Calculated properties

GaAlNP (Pmm2) was studied in r²SCAN, where its shear modulus (Hill average) equals 74.81 GPa, its Young's modulus (Hill average) equals 187.7 GPa, its Poisson's ratio (Hill average) equals 0.255, its Vickers hardness (empirical estimate) equals 11.30 GPa, its longitudinal speed of sound in a polycrystal equals 7.644 km/s and its transverse speed of sound in a polycrystal equals 4.385 km/s.
Within PBE, NiAuSn8 (C222) is found to have a density of states within about 0.2 eV of the Fermi level of 0.430 states/eV per atom.
Within PBE, CoFe (Imma) is found to have a volume of 11.4 Å³ per atom. Measurements on CoFe (Pm-3m) find a volume of 11.66 Å³/atom (diffraction).
Within MACE-MPA-0 (machine-learned potential), a nanosheet of BiSbTe3 (remark: without LO-TO splitting) is found to have a highest zone-center phonon of 174 cm⁻¹.
Within LDA, hexagonal gallium(II) telluride (P6_3/mmc) (remark: doubtful: it includes the strain energy of another functional's geometry) is found to have a formation energy of -0.29 eV per atom. As measured, GaTe (C2/m) has a formation enthalpy of -78.8 kJ/mol, or -0.40835 eV/atom (298 K, calorimetry).
Within PBE+D3(BJ), AuO2 (gold dioxide) (Cmcm) (remark: doubtful) is found to have a volume of 13.9 Å³ per atom.
Within PBEsol+U, CuCrS2 (copper chromium disulfide) (R3m) ((0001)-plane biaxial strain: +3%) is found to have a magnetic moment of 0.75 μB per atom.
Within PBE, SiGe (Cm) is found to have a volume of 22.1 Å³ per atom.